Simulation summary

Compound	Symmetry	System	experimental value	Theory	Remark	Highest-frequency Γ mode without LO–TO splitting [1/cm]
ordered MgS$_{0.5}$Te$_{0.5}$	P3m1	-	-	CHGNet 0.3.0 (machine-learned potential)	without LO-TO splitting	328
ceria (CeO$_{2}$)	-	+2.4% uniaxial strain along [110]	unstrained CeO2 (fluorite, Fm-3m): highest zone-centre phonon 465 cm⁻¹	PBEsol	without LO-TO splitting	439
MgCdZnS$_{3}$	Cm	-	-	r2SCAN	without LO-TO splitting	351
AlCu	P6/mmm	-2.4% uniaxial strain along [1-100]	-	r2SCAN	doubtful: the k-mesh, or the interpolation on it, may be too coarse; without LO-TO splitting	361